DFT results

formula & space group & system & measured & theory & remark & atomic volume [Å^3/atom] \\
\hline
indium aluminum phosphide In$_6$AlP$_7$ & I-4m2 & - & - & GFN1-xTB (tight binding) & - & 25.7 \\
VN & P63/mmc & -0.5% biaxial strain in the (0001) plane & unstrained VN (Fm-3m): volume = 8.82 Å³/atom (293 K, diffraction) & GFN1-xTB (tight binding) & - & 8.0 \\
Pb$_6$SSe$_5$ & C2/m & at a pressure of 2 GPa & - & SevenNet-l3i5 (machine-learned potential) & - & 28.4 \\
ordered PtGe$_{0.5}$Si$_{0.5}$ & Pmn2$_1$ & - & - & PET-OMat-S (machine-learned potential) & - & 16.1 \\
Be2C & Fm-3m & +0.8% biaxial strain in the (110) plane & unstrained Be2C (Fm-3m): volume = 6.77 Å³/atom (diffraction) & DFT (PBEsol) & - & 6.8 \\
PbTiCSn & P3m1 & - & - & DFT (PBEsol) & - & 20.8 \\
PrBi$_2$O$_4$I & P4/mmm & - & volume = 18.94 Å³/atom (diffraction) & MACE-MPA-0 (machine-learned potential) & - & 19.7 \\
calcium cerium tungsten sulfide Ca$_2$CeWS$_6$ & P4/mmm & - & - & SevenNet-0 (machine-learned potential) & - & 25.3 \\
LaYO3 & P3m1 & - & - & DFT-LDA & - & 14.3 \\
silver(I) selenide & Pn-3m & - & Ag2Se (P212121): volume = 19.86 Å³/atom (290 K, diffraction) & CHGNet 0.3.0 (machine-learned potential) & - & 31.6 \\
hafnium zirconium tin oxide Hf$_2$ZrSnO$_8$ & P1 & +2.4% uniaxial strain parallel to [001] & - & vdW-DF-C09 & - & 11.9 \\
silver thiogallate & P-4m2 & - & AgGaS2 (I-42d): volume = 21.30 Å³/atom (diffraction) & r2SCAN meta-GGA & - & 21.4 \\
Pt4S3Se3Te2 & P3m1 & - & - & PBE+D3(BJ) & - & 20.3 \\
trititanium pentoxide & C2/m & +1% equibiaxial strain in (100) & unstrained Ti3O5 (C2/m): volume = 10.93 Å³/atom (diffraction) & r2SCAN meta-GGA & - & 11.0 \\
alpha-HMnO$_2$ & - & input cell: Pmc21, No. 26 & volume = 8.72 Å³/atom (diffraction) & MACE-MPA-0 (machine-learned potential) & not the ground state & 9.2 \\
lead tin titanium oxide Pb$_2$SnTiO$_6$ & I4mm & - & - & r2SCAN meta-GGA & - & 13.0 \\
calcium scandium niobium oxide Ca$_2$ScNbO$_6$ & I4/m & - & - & DFT (PBEsol) & - & 12.2 \\
intermetallic Mo$_5$Ag$_2$ & Fmmm & -0.75% equibiaxial strain in (001) & - & r2SCAN meta-GGA & - & 15.9 \\
cesium palladium fluoride Cs$_2$PdF$_4$ & I4/mmm & - & - & DFT (PBEsol) & - & 19.8 \\
purple plague (AuAl$_2$) & Fm-3m & at a pressure of 10 GPa & AuAl2 (Fm-3m) at ambient pressure: volume = 18.00 Å³/atom (diffraction) & MACE-MPA-0 (machine-learned potential) & - & 17.2 \\
IGZO & R3m & +1.2% equibiaxial strain in (0001) & - & PET-OMat-S (machine-learned potential) & - & 12.3 \\
Li$_2$Cd$_2$NAs & R3m & at a pressure of 5 GPa & - & DFT (PBEsol) & - & 15.2 \\
CaZrC4 & P-1 & +1.2% biaxial strain in the (001) plane & - & DFT (PBEsol) & - & 12.8 \\
tantalum phosphide & I4$_1$md & -0.8% uniaxial strain parallel to [100] & - & r2SCAN meta-GGA & - & 15.7 \\